First-principles data

compound; symmetry; case; functional; remark; result; observed
NbAs; I41md; -1% biaxial strain in the (001) plane; WC; -; "strain-induced change in total energy 3.542 meV/atom; mean in-plane stress (negative in compression) -3.166 GPa"; -
Hg2Zn2S3Te; P3m1; +4.5% shear strain between [1-100] and [0001]; DFT (PBE); -; "strain-induced change in total energy 2.266 meV/atom; shear component of the stress tensor 0.659 GPa"; -
ZrSe₂ (zirconium(IV) selenide); Fm3̄m; -; SevenNet-l3i5 (machine-learned potential); -; wavenumber of the lowest-lying optical phonon at the Brillouin zone centre (negative if imaginary) 115.2 1/cm; -
HfN (hafnium(III) nitride); P6₃/mmc; -; DFT (PBE); -; atomic volume 11.8 Å³/atom; HfN (Fm-3m): volume = 11.53 Å³/atom (diffraction)
NaSb3O9; P6/mmm; -; PET-OMAD-S (machine-learned potential); -; atomic volume 14.4 Å³/atom; -
In3GaSe3S; P3m1; -; PET-OMAD-S+D3(BJ) (machine-learned potential); -; E_f -0.47 eV atom⁻¹; -
HfSnGe₂O₈; Cmm2; +0.75% (001) biaxial strain; DFT (PBEsol); -; computed direct band gap 1.714 eV; -
PbSrTi₂O₆; P4mm; -; DFT (PBEsol); doubtful; effective mass of electrons 0.69 m_0; -
TiSSe; -; 2D slab, in-plane uniaxial ε = +2.4%, ⊥ shortest lattice translation, other dimensions kept constant; LDA+SOC; doubtful; mean density of states in a window of roughly ±0.2 eV centred on E_F 0.199 states/eV per atom; -
Ge3Si2C; P3m1; -; GFN1-xTB (tight binding); without LO-TO splitting; top zone-centre optical mode 700 1/cm; -
CuBiVO₄; P4₃22; -; PBE+U; -; E_f -1.67 eV atom⁻¹; -
Be₅Fe₂Al₄; C2/m; -3.6% biaxial strain in (001), no Poisson relaxation; WC; -; mean density of states in a window of roughly ±0.4 eV centred on E_F 0.354 states/eV per atom; -
HfSnTe₄; Imma; -; DFT (PBEsol); -; E_f -0.42 eV atom⁻¹; -
Hf₄TaC₅; R3̄m; +2% biaxial strain in (101̄0), no Poisson relaxation; DFT (PBEsol); -; "mean NN distance 2.285 angstrom; shortest Hf–neighbor distance in the first coordination shell 2.293 angstrom; maximum first-shell bond length around hafnium 2.353 angstrom"; -
B1 zinc monoxide; -; uniaxially strained by +1% along [110]; rigid-ion Morse (force field); -; wavenumber of the lowest-lying optical phonon at the Brillouin zone centre (negative if imaginary) 314.5 1/cm; -
HgCl (mercury monochloride); Fm3̄m; -; PET-OMat-S (machine-learned potential); doubtful: it includes the strain energy of another functional's geometry; energy relative to the I4/mmm phase 322.6 meV/atom; -